Task: estimate the MACE-MPA-0 (machine-learned potential) result for ScZrTiAl in P4/nmm (remark: without LO-TO splitting).
Answer: highest optical phonon frequency at Γ 236 cm^-1

Task: estimate the HSE06 result for the (110) surface plane of Ti4InGa in C2/m, #12 (11.4-Å-thick slab).
Answer: computed energy band gap 0.00 eV

Q: What does PBEsol give for a (100)-cut slab of FeIr2Rh (~8 Å slab cut parallel to the {110} planes of the tetragonal parent structure)?
A: The net magnetization is 0.79 μB per atom.

Q: What does MACE-MPA-0 (machine-learned potential) give for the (111) surface plane of PdTl2Cl6 in Fm-3m, #225 (11.2-Å-thick slab)?
A: The surface formation energy is 0.06 J/m2.

Task: estimate the MS-PBEl result for the (100) surface of YFe4As2 in P42/mnm (10.7 Å film).
Answer: near-Fermi-level density of states (DOS, window half-width ≈ 0.2 eV) 0.676 states/eV per atom, spin polarization ratio near the Fermi energy -1.51 % and maximum local spin moment 2.581 μ_B

Q: What does r2SCAN give for Au substituting for Pt (AuPt) in Ba3PtAs4 in C2/m, #12 (substituted fraction x = 1/5)?
A: The a-axis length is 7.785 Å, the lattice parameter b is 16.32 Å, the lattice parameter c is 5.115 Å, the mean dopant–neighbour distance over the 4 closest atoms is 2.616 Å and the change in average atomic volume is 0.779 %.

Q: What does r2SCAN give for Br substituting for O (BrO) (site 3 of 3) in Ba2LaRuO6 in P-1, #2 (substituted fraction x = 1/18) (remark: not the ground state)?
A: The cell spin magnetic moment is 8 μ_B and the maximum local spin moment is 1.765 μ_B.

Task: estimate the EAM (force field) result for WPt4Cu3 in I4/mmm.
Answer: C44 88.81 GPa, isotropic Poisson ratio (VRH) 0.378, vL (polycrystal) 4.001 km s⁻¹, shear sound speed (polycrystalline) 1.773 km s⁻¹ and Debye temperature from elastic wave velocities 248.5 K

Task: estimate the r2SCAN+D4+SOC result for the neutral B interstitial (B_{i}) in Ag2Zn3Al2 in C2/m, #12 (28-atom supercell, referenced to the pure elements) (remark: doubtful: it includes the strain energy of another functional's geometry).
Answer: E_f 1.49 eV

Task: estimate the r2SCAN+rVV10 result for MgZn6Se7 in R3m, #160.
Answer: computed maximum gap around the Fermi energy 1.951 eV and computed HOMO-LUMO gap 1.951 eV

Task: estimate the r2SCAN result for the (010) surface plane of ScAlGe in Cmcm, #63 (9.8-Å-thick slab).
Answer: mean nearest-neighbour (NN) spacing 2.724 Å, film thickness t from the outermost nuclear positions 8.130 Å and minimum nearest-neighbour distance 2.685 Å

Q: What does optB86b-vdW give for the (110) surface plane of IrGeP in Pmn2_1, #31 (10.1-Å-thick slab) (remark: doubtful: it includes the strain energy of another functional's geometry)?
A: The surface formation energy is 1.54 J/m2.

Task: estimate the HSE03 result for HfZr2Se2Te4 in Cm, #8.
Answer: near-Fermi-level density of states (DOS, window half-width ≈ 0.2 eV) 0.095 states/eV per atom

Q: What does rev-vdW-DF2 give for HfTi2C2N in P3m1, #156?
A: The near-Fermi-level density of states (DOS, window half-width ≈ 0.2 eV) is 0.220 states/eV per atom.

Q: What does r2SCAN+D3(BJ)-ATM give for a neutral Rb interstitial in RbTaSBr4 in C2 (28-atom cell)?
A: The cell spin magnetic moment is 1 μ_B and the maximum local spin moment is 0.281 μ_B.

Q: What does rev-vdW-DF2 give for CoNi2Sn4 in R-3m, #166?
A: The near-Fermi-level density of states (DOS, window half-width ≈ 0.4 eV) is 0.567 states/eV per atom.

Q: What does r2SCAN+SOC give for the (111) surface of Sc3Ga in Pm-3m (10.0 Å film)?
A: The near-Fermi-level density of states (DOS, window half-width ≈ 0.2 eV) is 1.446 states/eV per atom.

Task: estimate the r2SCAN result for Ta3Ru in Pm-3n, #223.
Answer: near-Fermi-level density of states (DOS, window half-width ≈ 0.4 eV) 0.585 states/eV per atom

In the lab, AlSb (F-43m) shows a smallest direct gap of 2.22 eV.
Q: What does r2SCAN+D3(BJ) give for aluminum antimonide in P4_2/mnm, #136?
A: The computed direct band gap is 1.269 eV.

Task: estimate the r2SCAN result for Fr2AgAuCl6 in I4/mmm, #139.
Answer: formation enthalpy -1.31 eV/atom

Q: What does r2SCAN give for Pb substituting for Ni (site 2 of 2) in La4Ni3O8 in I4/mmm (1 in 6)?
A: The near-Fermi-level density of states (DOS, window half-width ≈ 0.4 eV) is 0.091 states/eV per atom, the spin polarization ratio near the Fermi energy is 32.13 %, the cell spin magnetic moment is 3.998 μ_B and the maximum local spin moment is 0.874 μ_B.

Q: What does r2SCAN give for Ga substituting for Sn in PbSnS2 in P-1 (1 in 8) (remark: doubtful: the cells may differ in a second way, such as a distortion that only some of them made, so their differences needn't come from the stated change)?
A: The energy of substitution is 0.25 eV.

Q: What does LDA give for a neutral Cu-on-Au antisite (CuAu) in Au4Cu3In in C2/m, #12 (periodic cell with 32 atoms)?
A: The near-Fermi-level density of states (DOS, window half-width ≈ 0.4 eV) is 0.301 states/eV per atom.

Q: What does r2SCAN give for Ta2Mo2Se7Te in Pm?
A: The near-Fermi-level density of states (DOS, window half-width ≈ 0.4 eV) is 0.535 states/eV per atom.

Task: estimate the LDA+U result for Co substituting for Ge (CoGe) in scheelite hafnium germanate (substituted fraction x = 1/8).
Answer: cell spin magnetic moment 5 μ_B and maximum local spin moment 3.124 μ_B

In experiments on GeO2 (P3121), the band gap is 6.6 eV (hexagonal, quartz type).
Q: What does HSE06 give for quartz-type germanium dioxide?
A: The computed energy band gap is 5.48 eV.

Q: What does rVV10 give for Sb substituting for S (SbS) in MoSTe in Pnma, #62 (substituted fraction x = 1/8)?
A: The energy of substitution is 2.35 eV.

Q: What does HSE06 give for Mg2YPd3 in P4/mmm, #123?
A: The near-Fermi-level density of states (DOS, window half-width ≈ 0.4 eV) is 0.363 states/eV per atom.

Task: estimate the r2SCAN+rVV10 result for La substituting for Ba (LaBa) (site 2 of 2) in Ba2MnO3 in C2/c, #15 (substituted fraction x = 1/8) (remark: not the ground state).
Answer: cell spin magnetic moment 19 μ_B and maximum local spin moment 3.988 μ_B

Task: estimate the r2SCAN result for a neutral Al-site vacancy (VAl) in AlBNP in Pmc2_1, #26 (periodic cell with 64 atoms) (remark: doubtful: the moment doesn't fit the electron count, so bands are partly filled on this k-mesh).
Answer: cell spin magnetic moment 1.33 μ_B and maximum local spin moment 0.280 μ_B

Q: What does vdW-DF give for a neutral Ga-site vacancy (VGa) in Ti3Ga2N in P4_132, #213 (periodic cell with 24 atoms)?
A: The near-Fermi-level density of states (DOS, window half-width ≈ 0.4 eV) is 0.853 states/eV per atom.

Q: What does PBEsol give for a neutral P-site vacancy (VP) (site 4 of 4) in Ga5Al2P4Sb3 in Cm, #8 (42-atom supercell, referenced to the pure elements) (remark: doubtful)?
A: The E_f is 2.44 eV.